Computed values

Q: What does r2SCAN give for ZrTaC (C2/m)?
A: The density is 10.24 g/cm³, the energy above competing phases is 70 meV/atom, the cohesive energy is 7.72 eV/atom and the states at Fermi level is 0.58 per eV per atom.

Task: estimate the r2SCAN result for tetragonal MnCo3Al2 (P4/mmm).
Answer: volume 11 Å³/atom

Q: What does r2SCAN+rVV10 give for hexagonal niobium phosphide (P-6m2)?
A: The calculated band gap is 0.0 eV.
When NbP (I41md) is measured, the band gap is 0 eV (a metal, no gap).

Task: estimate the r2SCAN+rVV10 result for orthorhombic Sr3As4 (Fdd2).
Answer: flatness of the equilibrium shape 1.062 and mean surface energy of the equilibrium shape 0.69 J/m²

Task: estimate the HSE06 result for monoclinic AgIrS2 (P21/m).
Answer: calculated band gap 1.8 eV

Q: What does r2SCAN give for the (110) surface of PrIr2Zn4 (P42/mnm) (remark: on (110), next to Ir)?
A: The energy of H2's fragments side by side in r2SCAN is -1.00 eV.

Task: estimate the r2SCAN result for the orthorhombic K2MnSe2 (130) surface (Ibam).
Answer: surface energy 0.3 J/m2

Task: estimate the r2SCAN result for the (310) surface of Hf5BN4 (I4/m).
Answer: work function 2.6 eV

Task: estimate the r2SCAN+rVV10 result for the (001) surface of Ti6ON2 (P42/mnm).
Answer: surface energy 2.8 J/m2

Q: What does r2SCAN give for the kesterite-type copper cadmium tin sulfide (112) surface (remark: may be polar)?
A: The surface energy is 0.5 J/m2.

Q: What does r2SCAN give for rhombohedral Ta2Be17 (R-3m)?
A: The bulk modulus is 148 GPa.

Q: What does r2SCAN give for hexagonal BaAuSb (P63/mmc)?
A: The calculated band gap is 0.0 eV.

Task: estimate the r2SCAN result for the orthorhombic Y2Ir3Ge5 (101) surface (Ibam).
Answer: adsorption energy of whole H2 in r2SCAN -0.23 eV

Task: estimate the r2SCAN+rVV10 result for tetragonal Ni5SbSe2 (I4/mmm).
Answer: density 7.81 g/cm³, energy above competing phases -2 meV/atom, cohesive energy 4.35 eV/atom and states at Fermi level 0.66 per eV per atom

Task: estimate the r2SCAN+rVV10 result for trigonal Mg2Al2Se4S (P-3m1).
Answer: energy of formation -1.2 eV/atom

Q: What does HSE06 give for tetragonal AgZn2InS4 (I-4)?
A: The net moment is 0.0 μB/atom.

Task: estimate the r2SCAN+rVV10 result for NiAs-type aluminum arsenide (P63/mmc).
Answer: bulk modulus 95 GPa
As measured, it has a bulk modulus of 73 GPa (NiAs type, high-pressure phase, extrapolated to zero pressure, EDXD).

Task: estimate the r2SCAN result for Li2AuSn (F-43m).
Answer: shear modulus 29 GPa and Young's modulus 77 GPa

Q: What does r2SCAN give for the orthorhombic manganese tetraboride (101) surface (Pnnm) (remark: on (101), O next to B, H to B and Mn)?
A: The energy of H2O's fragments side by side in r2SCAN is -1.49 eV.

Q: What does r2SCAN+rVV10 give for the monoclinic Ag2GaTe3 (22-1) surface (Cc)?
A: The surface energy is 0.4 J/m2.

Q: What does r2SCAN+U+rVV10 give for the trigonal Ni7GeO16 (01-13) surface (P-3m1) (spin polarisation off) (remark: may be polar)?
A: The surface energy is 1.2 J/m2.

Q: What does r2SCAN give for the rhombohedral GaSiTe (0001) surface (R-3m)?
A: The ionization energy is 5.3 eV.

Q: What does r2SCANh give for trigonal Zn8Ge8WTe7O48 (P312)?
A: The energy of formation is -1.5 eV/atom.

Task: estimate the vdW-DF3-opt2 result for 1T-tantalum carbosulfide (P-3m1).
Answer: energy of formation -1.0 eV/atom

Task: estimate the HSE06 result for trigonal GeSi2H (P-3m1).
Answer: calculated band gap 1.2 eV

Q: What does r2SCAN give for the (211) surface of A15 V3Ge (Pm-3n)?
A: The work function is 4.0 eV.

Q: What does r2SCAN+rVV10, Reuss's bound at 300 K give for Ba10Bi4O3 (I4/mmm)?
A: The Reuss bulk modulus at 300 K by r2SCAN is 35.9 GPa.

Q: What does r2SCAN give for the tetragonal Mg2GeN2 (100) surface (P42/mbc)?
A: The surface energy is 1.2 J/m2.

Q: What does GW (G₀W₀@r2SCAN) give for Th2S3-type titanium(III) oxide (start: r²SCAN)?
A: The calculated band gap is 0.6 eV.
In the lab, Ti2O3 (R-3c) shows a band gap of 0.1 eV.

Q: What does r2SCAN give for hexagonal Sr3(BO3)As (P63/mmc)?
A: The volume is 20 Å³/atom.

Q: What does r2SCAN+rVV10 give for orthorhombic Ca3Rh2Bi3 (Cmcm)?
A: The volume is 25 Å³/atom.

Task: estimate the r2SCAN result for beta-dicalcium silicate.
Answer: calculated band gap 5.6 eV